DFT results

compound & symmetry & theory & result & lab value \\
\hline
WMoSi$_4$ & Cccm, No. 66 & r²SCAN & magnetic moment per atom 0.00 Bohr magnetons per atom & - \\
rubidium tetrafluoroaurate & I4/mcm, No. 140 & PBE & volume 20.7 A^3/atom & volume = 18.86 Å³/atom (diffraction) \\
TaIr$_2$ & P6$_3$/mmc, No. 194 & r²SCAN & volume 15.2 A^3/atom & - \\
Ca$_2$NiTcO$_6$ & P2$_1$/c, No. 14 & r2SCAN+U & magnetic moment per atom 0.10 Bohr magnetons per atom & - \\